DFT results

1. CoNi₃Si₄ (Pm), (010) plane strained biaxially by -1.5%: CHGNet 0.3.0 (machine-learned potential) (remark: doubtful: it relaxed to a cell whose proportions differ from the given one's by over 8%) energy difference ΔE with respect to the unstrained lattice 1.931 meV atom⁻¹, average in-plane normal stress (+ tensile, − compressive) -1.754 GPa
2. Ti₂CO₂ (I-4m2), under 3 GPa pressure: HSE06 calculated bandgap 1.74 eV
3. ordered Sn₀.₅Ge₀.₅S₂ (P-3m1): GW (G0W0@PBE) calculated bandgap 1.28 eV
4. V₆ReO₁₂ (R-3): r²SCAN largest local magnetic moment (spin contribution) 1.740 μ_B
5. MoSSe (P63mc), +1.6% uniaxial strain along [1-100], other dimensions held: PBE+D3(BJ) (remark: without LO-TO splitting) maximum zone-center phonon frequency (no LO-TO splitting) 434 1/cm [lab value: MoSSe (Janus 2H-type monolayer, P3m1): highest zone-centre phonon 441 cm⁻¹ (monolayer, 298 K, Raman)]
6. ZrHfSiO₆ (P2), under 2 GPa pressure: r²SCAN calculated smallest direct gap 5.374 eV
7. Sb (P4/mmm): RPBE average DOS within approximately ±0.4 eV of the Fermi level 0.556 states/eV per atom
8. ordered W₀.₅Mo₀.₅S₂ (R3m): mBJ directional harmonic mean hole mass ⟨1/m_h*⟩⁻¹ 0.675 m0
9. Co₂Ni₃Si₁₀ (I4/mmm): revTPSS average DOS within approximately ±0.4 eV of the Fermi level 0.170 states/eV per atom
10. CsLiCrO₄ (F-43m), (111) plane strained biaxially by +3%: AM05 min. optical phonon freq. at Γ (imag. as negative) -37.38 1/cm
11. RhPt₂ (P-3m1), (0001) plane strained biaxially by +0.75%: CHGNet 0.3.0 (machine-learned potential) average volume per atom 15.3 Å3/atom
12. In₅N₂P₃ (Cm), (11-20) plane strained biaxially by -2%: r²SCAN first-shell P bond distance (max.) 2.519 Å, strain perpendicular to the (11-20) plane 1.709 %